Computed values

SnPb in F222, #22 was studied in PBEsol, where its cell volume per atom equals 29.1 Å^3/atom.
ZrCu2P2 in P-3m1, #164 (+1.2% uniaxial strain parallel to [0001]) was studied in PET-OMAD-S (machine-learned potential), where its energy relative to the unstrained structure equals 1.120 meV atom⁻¹ and its tension-positive uniaxial stress equals 1.976 GPa.
ZrTiO4 (zirconium titanate) in P-4m2, #115 (at 10 GPa) was studied in rSCAN, where its theoretical smallest direct gap equals 2.848 eV. In the lab, ZrTiO4 (alloy, Pbcn) at ambient pressure shows a band gap of 3.65 eV (diffuse reflectance at room temperature).
Zn2As2O7 (zinc pyroarsenate) in C2/m, #12 (-2.4% (010) biaxial strain) was studied in PBE+D3(BJ), where its harmonic average of the effective mass of holes over crystal directions equals 1.843 m0.
Within rev-vdW-DF2, Sn4SSe3 in Pm is found to have a harmonic average of the effective mass of holes over crystal directions of 0.305 m0.
Within PBEsol, rhombohedral Co17Th2 is found to have a lattice parameter a of 8.243 Å, a lattice parameter c of 11.98 Å, a density of 10.36 g/cm³ and a mean distance to the closest neighbouring atom of 2.412 Å.
Mn3GdSr2O8 in P4/mmm, #123 was studied in PBE+U, where its cell volume per atom equals 12.9 Å^3/atom.
cubic GeTe in Fm-3m was studied in PBE, where its lattice parameter a equals 6.015 Å, its density equals 6.110 g/cm³ and its mean distance to the closest neighbouring atom equals 3.008 Å. Experiment gives it a = 6 Å (cubic rock-salt) and a density of 6.19 g/cm³ (β, cubic).
Mn2Pt2GaBi in R3m (no spin) was studied in PW91, where its DOS near EF (about ±0.4 eV) equals 1.928 states/eV per atom.
Ta3As5 in Pmmm, #47 was studied in LDA, where its DOS near EF (about ±0.2 eV) equals 0.543 states/eV per atom.
Within r2SCAN, K2TaNbO6 in R3m is found to have a cell volume per atom of 12.9 Å^3/atom.
Within r2SCAN, tetragonal calcium titanium oxide in I4/mcm, #140 (-2% uniaxial strain parallel to [110]) is found to have a theoretical energy band gap of 2.76 eV. When unstrained CaTiO3 (Pnma) is measured, the band gap is 3.4 eV (single crystal).
Within PBEsol, AlYIn2N4 in Pm, #6 is found to have a mean distance between the yttrium site and the 4 closest atoms of 2.210 Å.
Within LDA (VWN), MoWS4 in P-6m2, #187 (+1.2% (0001) biaxial strain) is found to have a harmonic average of the effective mass of holes over crystal directions of 0.621 m0.
K2Li8NbVO10 in P1 was studied in PBEsol, where its cell volume per atom equals 10.6 Å^3/atom.
Within PET-OMat-S (machine-learned potential), AgGaTe2 (silver gallium telluride) in P-4m2, #115 (at 1 GPa) is found to have a cell volume per atom of 31.1 Å^3/atom. When AgGaTe2 (I-42d) at ambient pressure is measured, the volume is 29.51 Å³/atom (diffraction).
Na2GeO3 (sodium germanate) in Cmc21, #36 (at 5 GPa) was studied in r2SCAN, where its lattice parameter a equals 10.71 Å, its b lattice parameter equals 6.073 Å, its lattice parameter c equals 4.712 Å, its density equals 3.609 g/cm³, its mean distance to the closest neighbouring atom equals 1.897 Å and its minimum first-shell distance around Ge equals 1.715 Å. Experimentally, Na2GeO3 (Cmc21) has a = 10.845, b = 6.224, c = 4.918 Å (diffraction, on the paper's own axes). Experimentally, Na2GeO3 (Cmc21) at ambient pressure has a density of 3.31 g/cm³ (295 K).
Within PET-OMat-S (machine-learned potential), α-cesium lead tribromide (+1.5% (111) biaxial strain) is found to have a cell volume per atom of 43.8 Å^3/atom. Experimentally, unstrained CsPbBr3 (Pm-3m) has a volume of 40.45 Å³/atom (diffraction).
cubic zirconium mononitride was studied in PBE, where its DOS near EF (about ±0.2 eV) equals 0.342 states/eV per atom, its mean magnitude of the group velocity on the Fermi surface equals 9.986 10⁵ m/s, its isotropic shear modulus μ (Hill approximation) equals 148.5 GPa, its E_Hill equals 371.9 GPa, its elastic stiffness constant C11 equals 533.7 GPa and its elastic stiffness constant C12 equals 108.6 GPa. Experiment gives it a shear modulus of 160 GPa, a Young's modulus of 510 GPa (fcc), a C11 of 471 GPa (295 K, neutron scattering) and a C12 of 88 GPa (rock salt).
Within SevenNet-l3i5 (machine-learned potential), CdZn3Te4 in P3m1 (+0.5% uniaxial strain along [0001]) is found to have an energy relative to the unstrained structure of 0.173 meV atom⁻¹ and a tension-positive uniaxial stress of 0.348 GPa.
Within HSE06@PBE, CaBaF4 in P4/mmm, #123 (constrained to the BaSrF4 lattice) is found to have a theoretical energy band gap of 8.09 eV.
Ga4Mn in Im-3m, #229 (+1.2% (001) biaxial strain) was studied in PBEsol, where its net magnetization equals 0.00 Bohr magnetons per atom.
Within r2SCAN, IrRuO4 in P-421m, #113 (biaxially strained by +3% in the (110) plane, cell otherwise fixed) is found to have a mean distance to the closest neighbouring atom of 1.991 Å, a minimum first-shell distance around O of 1.955 Å and a longest O bond length in the first coordination shell of 2.057 Å.
Within PBE+D3(BJ), Sn4SiSe10 in P-3m1, #164 (remark: doubtful: the gap is so narrow that the bands may be inverted) is found to have a harmonic average of the effective mass of holes over crystal directions of 0.701 m0.
Al6As2PSb3 in P31m, #157 was studied in PBE, where its lattice parameter a equals 7.250 Å, its lattice parameter c equals 6.907 Å, its density equals 3.740 g/cm³ and its mean distance to the closest neighbouring atom equals 2.502 Å.
Within PBEsol, Ga2InScO6 in R3, #146 (at 12 GPa) is found to have an average electron effective mass of 0.31 m0.
Within PBEsol, orthorhombic calcium bromide is found to have a K0 of 21 GPa.
Bi2Tl in P6/mmm, #191 was studied in PW91, where its c-axis resistivity–mean free path product equals 8.528 10⁻¹⁶ Ω m².
Sn2Cu3Ag3 in Pmm2, #25 (+1.5% (100) biaxial strain) was studied in LDA, where its DOS near EF (about ±0.2 eV) equals 0.275 states/eV per atom and its ⟨σ∥⟩ (tension positive) equals 1.373 GPa.
Within r2SCAN, AlInCu2O5 in P63/mmc, #194 is found to have a formation energy per atom of -1.61 eV/atom.
ZnBeSeTe in Pmm2, #25 (biaxially strained by +3.6% in the (100) plane, cell otherwise fixed) was studied in PBE+D3(BJ) (remark: without LO-TO splitting), where its highest-frequency Γ mode without LO–TO splitting equals 410 cm^-1.
Within AM05, Cd2Hg2S3Se in P3m1, #156 is found to have a formation energy per atom of -0.35 eV/atom.